Na6Sn2Zn (space group C2/m, No. 12) | PET-OMAD-S (machine-learned potential) | V/N 27.7 Å3/atom [expt.: volume = 28.26 Å³/atom (293 K, diffraction)]
caesium tetrachloromercurate (Cs2HgCl4) (space group P2_1, No. 4), biaxial ε∥ = +1.6%, (010) plane | PET-OMat-S (machine-learned potential) | V/N 41.4 Å3/atom [expt.: unstrained Cs2HgCl4 (Pnma): volume = 35.14 Å³/atom (diffraction)]
C2MoSi (space group P3m1, No. 156) | GGA-PBEsol | V/N 11.4 Å3/atom
cubic stannous telluride | GGA-PBEsol | V/N 31.1 Å3/atom [expt.: volume = 31.45 Å³/atom (diffraction)]
Ta3As5 (space group Pmmm), at 4 GPa | r²SCAN | V/N 16.6 Å3/atom
OsSbS (space group P21/c) | GGA-PBEsol | V/N 18.4 Å3/atom
Co3Fe2Ga (space group P4/mmm, No. 123), biaxial ε∥ = -1.5%, (100) plane | GGA-PBEsol | V/N 11.0 Å3/atom
FeNi3Pt (space group I4mm, No. 107) | GGA-PBE | V/N 12.2 Å3/atom
Ga2InP3 (space group P3m1, No. 156) | PET-OMAD-S (machine-learned potential) | V/N 21.9 Å3/atom
HfTaC2 (space group R-3m), -1.5% biaxial strain in the (0001) plane | TPSS | V/N 11.5 Å3/atom
O4SiSn (space group Cmmm, No. 65), biaxial ε∥ = -1.2%, (010) plane | revTPSS | V/N 9.9 Å3/atom
HfNbO8Ti2 (space group Pmmm, No. 47), at 16 gigapascals | GGA-PBEsol | V/N 10.6 Å3/atom
CuAu-ordered AsGa2Sb (space group P-4m2, No. 115) | GGA-PBE | V/N 26.9 Å3/atom
NiAs-type manganese monoantimonide, (10-10)-layered antiferromagnetic order | RPBE | V/N 20.5 Å3/atom [expt.: MnSb (P63/mmc): volume = 21.42 Å³/atom (diffraction)]
rock-salt zirconium(III) nitride | GGA-PBE | V/N 12.2 Å3/atom [expt.: volume = 11.99 Å³/atom (diffraction)]
TaNbV2N4 (space group Pm), +1.5% uniaxial strain along [100] | GGA-PBE | V/N 10.0 Å3/atom